Task: estimate the r2SCAN+D3(BJ) result for NbS3-I (space group P-1) (+0.8% biaxial strain in the (001) plane).
Answer: theoretical E$_{g}$ (direct) 0.768 eV
In the lab, unstrained NbS3 (type II, P21/m) shows a band gap of 0.38 eV (Peierls (CDW) gap 2Δ, below the Peierls transition, resistivity).

Task: estimate the DFT-HSE06 result for the Rh-Cd compound Rh$_{7}$Cd (space group Fm$\bar{3}$m, cubic) (remark: doubtful: it includes the strain energy of another functional's geometry).
Answer: E$_{f}$ 0.00 eV/atom

Task: estimate the evGW0@r2SCAN result for enargite-type Cu$_{3}$PSe$_{4}$ ([100] axis strained by +3%, remaining dimensions unchanged) (remark: doubtful: the result may owe much to the strain of another method's geometry).
Answer: theoretical E$_{g}$ (direct) 0.565 eV
In experiments on unstrained Cu3PSe4 (Pmn21), the band gap is 1.35 eV (optical band gap).

Task: estimate the DFT-r2SCAN result for Pb3CdSeTe3 (space group Cm).
Answer: theoretical VBM–CBM gap 0.79 eV

Q: What does SevenNet-0 (machine-learned potential) give for Fe$_{4}$AuGeC$_{2}$ (space group P$\bar{6}$m2, hexagonal)?
A: The E$_{f}$ is -0.02 eV/atom.

Task: estimate the rev-vdW-DF2 result for the tin titanium sulfide SnTi$_{3}$S$_{8}$ (space group R$\bar{3}$m, rhombohedral).
Answer: theoretical VBM–CBM gap 0.00 eV

Task: estimate the rigid-ion Morse (force field) result for ordered Ba$_{0.5}$Sr$_{0.5}$TiO$_{3}$ (space group P4mm, tetragonal) ((001) plane strained biaxially by +0.8%) (remark: doubtful).
Answer: E$_{strain}$ 1.136 meV atom⁻¹ and mean in-plane stress (negative in compression) 1.798 GPa

Q: What does r2SCAN+rVV10 give for CuSiO$_{3}$ (space group Pmma, orthorhombic) ((001) plane strained biaxially by -0.8%) (remark: not the ground state)?
A: The maximum local spin moment is 0.695 μ_B.

Q: What does GFN1-xTB (tight binding) give for Ge3Si2C (space group P3m1) (+1% biaxial strain in the (10-10) plane)?
A: The mean density of states in a window of roughly ±0.4 eV centred on E$_{F}$ is 0.202 states/eV per atom, the E$_{strain}$ is 1.684 meV atom⁻¹ and the mean in-plane stress (negative in compression) is 1.339 GPa.

Task: estimate the DFT-r2SCAN result for the yttrium oxide Y$_{2}$O$_{3}$ (space group Pbcn, orthorhombic).
Answer: theoretical E$_{g}$ (direct) 4.897 eV
Experiment gives Y2O3 (Ia-3) a band gap of 5.5 eV.

Task: estimate the DFT-PBEsol result for the lead zinc telluride PbZnTe$_{2}$ (space group C2/m, monoclinic).
Answer: E$_{f}$ -0.23 eV/atom

Task: estimate the PET-OMAD-S (machine-learned potential) result for the cesium copper zirconium telluride Cs$_{2}$Cu$_{2}$ZrTe$_{4}$ (space group P1, triclinic).
Answer: aggregate shear-wave velocity V$_{S}$ 1.200 km s⁻¹ and Debye characteristic temperature from elastic data 123.6 K